Simulation summary

According to HSE12s, a (112̄0)-oriented surface of kotulskite (palladium monotelluride) (12.5 Å film) (remark: doubtful: it includes the strain energy of another functional's geometry) has a specific surface energy of 0.44 J m⁻².
At the HSE06 hybrid DFT level, Ru(Pt) in Pt₂B in No. 194 (1 in 16) shows a substitution energy of 0.36 eV.
At the r2SCAN meta-GGA level, a (001)-oriented surface of tetragonal cesium pertechnetate (7.0 Å film) shows an electron affinity (EA) of 3.45 eV.
At the r2SCAN meta-GGA level, the (100) surface of NaBaAgSnSe4 in I-4 (11.1 Å film) shows a specific surface energy of 0.28 J m⁻².
According to GGA-PBEsol, a (001) film of Ni₃Nb (about 14 Å thick, with Sn for the outermost Nb) has an average nearest-neighbour interatomic distance of 2.477 angstrom, a z_max − z_min of the atomic positions of 12.29 angstrom and a distance from a substituted site to the nearest host atom in the film of 2.550 angstrom.
At the TM level, neutral V(U) in rubidium uranate in No. 139 (35-atom cell, from the pure elements) (remark: doubtful: it includes the strain energy of another functional's geometry) shows a ΔE_f of 19.89 eV.
At the HSE12 level, InY₃N₂ in No. 194 shows an electronic density of states near the Fermi level (within about 0.4 eV) of 0.260 states/eV per atom.
At the mBEEF level, a sheet of ordered ZrS₁.₅Se₀.₅ in No. 31 (2 layers) shows a calculated band gap E_g of 1.24 eV.
According to HSE06 hybrid DFT, a (010)-oriented surface of Ga₈Cu₃Pd₂ in No. 65 (12.3 Å film) (remark: doubtful: it includes the strain energy of another functional's geometry) has a specific surface energy of 1.10 J m⁻².
At the AM05 level, Al4GeSiO10 in Amm2 shows a calculated largest eigenvalue gap in the neighborhood of the Fermi level of 4.645 eV and a calculated energy gap between occupied and unoccupied states of 4.645 eV.
According to PET-OMat-S (machine-learned potential), neutral Alᵢ in ordered In₀.₂Al₀.₈Sb in No. 119 (30-atom cell, from the pure elements) has a ΔE_f of 1.76 eV.
According to rVV10, a sheet of Pt₄S₂Se₃Te₃ in No. 8 (1 layer) (remark: doubtful) has an electron affinity (EA) of 4.33 eV.
According to r2SCAN+rVV10, In(Pd) in CuPd₃Ba₈ in No. 166 (1 in 6) has a substitution energy of 1.10 eV.
According to r2SCAN meta-GGA, InPt₂Ca₂ in No. 15 has a lattice parameter along the a axis of 10.10 angstrom, a cell length b of 5.687 angstrom, a c-axis length of 8.139 angstrom and a cell angle beta (conventional cell) of 104.6 deg. Experimentally, it has a = 10.043, b = 5.689, c = 8.131 Å (X-ray powder and single-crystal diffraction, on the paper's own axes).
According to MS1, Cl(F) in lanthanum fluorosulfide in No. 187 (1 in 18) (remark: doubtful: it includes the strain energy of another functional's geometry) has a substitution energy of 3.92 eV.
According to TPSS, neutral Te(Se) (site 1 of 3) in CdPb₃Se₃Te in No. 160 (32-atom cell) has a calculated largest eigenvalue gap in the neighborhood of the Fermi level of 0.659 eV and a calculated energy gap between occupied and unoccupied states of 0.659 eV.